tungsten diselenide (WSe₂) (P3m1, No. 156) | PBE | volume: 24.9 Å^3/atom [expt.: WSe2 (P63/mmc): volume 20.26 Å³/atom (diffraction)]
Cu5FeS12 (P2/m), no spin | PBE | volume: 16.2 Å^3/atom
VSbO₃ (R3̄, No. 148) | r²SCAN+rVV10 | volume: 14.7 Å^3/atom
RaCu4SnSe4 (Amm2) | HSE06 | volume: 23.3 Å^3/atom
LiSrSeF (P4/nmm, No. 129) | HSEsol | volume: 18.4 Å^3/atom
intermetallic HfMn₃Rh₃Pd (R3m, No. 160) | r²SCAN | volume: 15.1 Å^3/atom
tantalum vanadium boride Ta₃V₂B₃ (P6₃/mcm, No. 193) | PBE | volume: 12.1 Å^3/atom
barium monoferrite (BaFe₂O₄) (I4̄, No. 82) | PBE | volume: 17.4 Å^3/atom [expt.: BaFe2O4 (Cmc21): volume 15.40 Å³/atom (diffraction)]
scandium titanium tantalum boride ScTiTaB₆ (P6̄m2, No. 187) | PBE | volume: 9.2 Å^3/atom
orthorhombic BaZn₂As₂ | r²SCAN+rVV10 | volume: 22.8 Å^3/atom [expt.: volume 23.19 Å³/atom (diffraction)]
lutetium platinum germanide Lu₂Pt₃Ge (P6₃/mmc, No. 194) | r²SCAN | volume: 17.8 Å^3/atom
cesium manganese vanadium oxide CsMnVO₄ (R3̄m, No. 166) | r²SCAN+U | volume: 20.4 Å^3/atom
Ta₈TeBr (Amm2, No. 38) | r²SCAN+rVV10 | volume: 20.1 Å^3/atom
manganese indium carbide Mn₃InC (Pm3̄m, No. 221) | r²SCAN | volume: 13.6 Å^3/atom
MnNiSb (F-43m) | r²SCAN | volume: 18.6 Å^3/atom [expt.: volume 17.35 Å³/atom (diffraction)]
NiMn2Fe2Se5 (C2) | r²SCAN | volume: 22.8 Å^3/atom
intermetallic PtZnGa (I4/mmm, No. 139) | r²SCAN | volume: 17.2 Å^3/atom
Rb₂AlTi₂BO₈ (P3, No. 143) | r²SCAN | volume: 15.8 Å^3/atom
NaBiGa2O6 (R3) | r²SCAN | volume: 11.3 Å^3/atom
Cs2CuFeBr6 (I4/mmm) | r²SCANh | volume: 30.2 Å^3/atom
B1 thallium chloride | HSEsol | volume: 32.3 Å^3/atom [expt.: TlCl (Pm-3m): volume 29.68 Å³/atom (diffraction)]
ordered Cs₀.₅Rb₀.₅PdF₃ (Fm3̄m, No. 225) | r²SCAN | volume: 16.3 Å^3/atom
KFeP (P4/nmm), no spin | r²SCAN | volume: 25.0 Å^3/atom
strontium rhodium carbide SrRhC₂ (Amm2, No. 38) | r²SCAN | volume: 15.6 Å^3/atom